DFT results

formula; space group; system; method; atomic volume [Å³/atom]; lab value
cubic Ba2BiTaO6; Fm-3m; uniaxial [111] strain of +3%; DFT-PBE; 17; -
AgBiF4; Cmmm; -; SevenNet-l3i5 (machine-learned potential); 19; -
CoFe; R-3m; -; DFT-PBEsol; 11; CoFe (Pm-3m): volume = 11.66 Å³/atom (diffraction)
Mo3Ir; Pm-3n; -; DFT-PBEsol; 15; -